First-principles data

LDA predicts that the (110) facet of CoCuAl (space group No. 216) (slab thickness = 5.8 Å) has a magnetic moment of 0.20 μ_B/atom.

SevenNet-l3i5 (machine-learned potential) gives Zn$_2$Ge$_2$AsP$_3$ (space group No. 5) a transverse elastic wave velocity in the polycrystal of 2.553 km s⁻¹ and a Debye temperature from elastic constants of 307.4 K.

GGA-PBE predicts that the (11$\bar{2}$0) facet of Mg$_2$Sn$_2$As$_3$ (space group No. 160) (slab thickness = 6.1 Å) has a density of electronic states g(E) within roughly 0.2 eV on either side of the Fermi level of 0.266 states/eV per atom.

optB88-vdW gives a sheet of Mg$_2$CaCl$_6$ (space group No. 12) (number of layers: 2) an ionization potential of 8.31 eV.

GGA-PBE gives ScGaAlN$_3$ (space group No. 156) an E$_{form}$ of -1.10 eV/atom.

GGA-PBEsol gives the (010) facet of IrPd$_3$ (space group No. 11) (slab thickness = 3.9 Å) an average nearest-neighbour interatomic distance of 2.547 Å, a slab thickness d between the centres of the outermost atoms of 2.039 Å and a shortest interatomic distance of 2.416 Å.

GGA-PBEsol predicts that the (11$\bar{2}$0) facet of rhombohedral LaGaO$_3$ (slab thickness = 5.5 Å) has an ionization potential of 5.97 eV.

GGA-PBE gives a nitrogen dopant on a carbon site in TaSiC$_2$ (space group No. 115) (1 of 16 replaced) a lattice parameter a of 3.207 Å, a cell parameter along the c axis of 4.822 Å, an average nearest-neighbor distance at the 4-coordinate dopant site of 2.003 Å and an atomic volume change ΔΩ/Ω$_0$ of -0.888 %.

In experiments on bulk GeS0.5Se0.5 (alloy, Pnma), the band gap is 1.38 eV (polarised absorption and photoreflectance). r²SCAN gives a sheet of ordered GeS$_{0.5}$Se$_{0.5}$ (space group No. 11) (number of layers: 2) a computed VBM–CBM gap of 1.40 eV.

TASK gives an antimony dopant on a silicon site in Be$_2$SiGeAs$_4$ (space group No. 82) (1 of 5 replaced) (remark: doubtful: the moment doesn't fit the electron count, so bands are partly filled on this k-mesh) a net spin magnetization integrated over the cell of 0.854 μ_B and a highest spin magnetic moment among all atomic sites of 0.070 μ_B.

GGA-PBEsol predicts that a sheet of ordered Hf$_{0.5}$Zr$_{0.5}$Se$_3$ has a highest Γ-point phonon frequency of the simulation cell of 286.5 cm-1 and a mixing enthalpy ΔH$_{mix}$ with respect to ZrSe$_3$ and HfSe$_3$ in the same 2D structure of 0.205 meV atom⁻¹.

SCAN gives a sheet of Hf$_2$S$_2$TeSe (remark: doubtful: it includes the strain energy of another functional's geometry) a mixing enthalpy ΔH$_{mix}$ with respect to HfSSe and HfSTe in the same 2D structure of 3.492 meV atom⁻¹.

r²SCAN predicts that a neutral boron interstitial defect in HfZrCN (space group No. 123) (32-atom supercell) has a density of electronic states g(E) within roughly 0.4 eV on either side of the Fermi level of 0.238 states/eV per atom.

GGA-PBE predicts that a nitrogen dopant on a sulfur site in sphalerite (ZnS) (1 of 16 replaced) has a lattice parameter a of 5.389 Å, an average nearest-neighbor distance at the 4-coordinate dopant site of 1.978 Å and an atomic volume change ΔΩ/Ω$_0$ of -3.197 %.

PET-MAD-S 1.6 (machine-learned potential) gives the (001) surface of rock-salt PbSe (space group Fm-3m) (15.4 Å film) a surface energy of 0.26 J m-2.

GGA-PBE predicts that a neutral Sb vacancy in In3GaAs2Sb2 (space group P-4m2) (32-atom cell) has a computed energy separation between the highest filled and lowest empty states of 0.000 eV.

GGA-PBEsol predicts that ordered Pt$_2$Ge$_{0.5}$Si$_{0.5}$ (space group No. 12) has a density of electronic states g(E) within roughly 0.4 eV on either side of the Fermi level of 0.262 states/eV per atom.

GGA-PBEsol predicts that the (010) surface of ScAlN2 (space group C2/m) (6.0 Å film) has a computed VBM–CBM gap of 1.23 eV.

PET-OMAD-S (machine-learned potential) predicts that the (10-10) surface of SnPb2SeTe2 (space group P-3m1) (7.7 Å film) has a surface energy of 0.41 J m-2.

r²SCAN gives neutral platinum on the copper site in L11 PtCu (space group No. 166) (supercell of 32 atoms, under platinum-rich conditions) a formation energy of -0.01 eV.

GGA-PBEsol gives the (11$\bar{2}$0) facet of Ba$_2$OS (space group No. 166) (slab thickness = 6.2 Å) a CBM depth below vacuum of 2.00 eV.

MACE-MPA-0 (machine-learned potential) gives the (100) surface of beta-tin-type InSb (space group I-4m2) (14.5 Å film) a surface energy of 0.28 J m-2.

LDA predicts that the (010) surface of Rb2Cs2Se3S3 (space group Cm) (8.0 Å film) (remark: doubtful: it includes the strain energy of another functional's geometry) has a surface energy of 0.28 J m-2.

revTPSS predicts that LiRuN (space group P63mc) (under +1.6% of biaxial strain in the (0001) plane (on the ordered crystal's own axes)) has a computed widest gap in the density of states around E$_F$ of 0.314 eV and a computed energy separation between the highest filled and lowest empty states of 0.314 eV.